First-principles data

hafnium pentatelluride in Cmcm, orthorhombic was studied in vdW-DF-cx, where its mean atomic volume equals 32.5 Å3/atom. When it is measured, the volume is 32.95 Å³/atom (diffraction). Sc2PbTe4 in P2/m, monoclinic was studied in r²SCAN, where its mean atomic volume equals 32.9 Å3/atom. SrCo2As2 in I4/mmm was studied in r²SCAN, where its mean atomic volume equals 18.2 Å3/atom. Within r²SCAN, Pd3Te4 in C2/m, monoclinic is found to have a mean atomic volume of 23.6 Å3/atom. GaSc2P in Cmcm, orthorhombic was studied in r2SCAN+rVV10, where its mean atomic volume equals 19.3 Å3/atom. IrNiSi in F-43m, cubic was studied in r²SCAN, where its mean atomic volume equals 13.4 Å3/atom. InYRaO4 in Pca21, orthorhombic was studied in HSE, where its mean atomic volume equals 16.4 Å3/atom. Within r2SCAN+D4, GST-124 in R3m, rhombohedral is found to have a mean atomic volume of 31.5 Å3/atom. Within r²SCAN, Ga3Hf2Sc in Imm2, orthorhombic is found to have a mean atomic volume of 18.8 Å3/atom. Within r²SCAN, zircon-type yttrium vanadate is found to have a mean atomic volume of 13.3 Å3/atom. Experimentally, it has a volume of 13.28 Å³/atom (diffraction). Ti3AsN in Cmcm, orthorhombic was studied in r²SCAN, where its mean atomic volume equals 13.2 Å3/atom. WY6O12 in R-3, rhombohedral was studied in r²SCAN, where its mean atomic volume equals 13.5 Å3/atom. In experiments on it, the volume is 13.45 Å³/atom (diffraction).